Compound & Space group & Case & Theory & Calculated smallest valence-to-conduction band gap at the same k-point [eV] & lab value \\
\hline
ordered In0.5Ga0.5N & P-4m2, tetragonal & -2% biaxial strain in the (100) plane & HSE & 1.418 & In0.5Ga0.5N (alloy, wurtzite, P63mc): band gap 1.75 eV (film, 295 K, optical absorption) \\
Hg2Zn4S3Se3 & P3m1, trigonal & +2% uniaxial strain along [0001], other dimensions held & DD-r2SCANH & 1.631 & - \\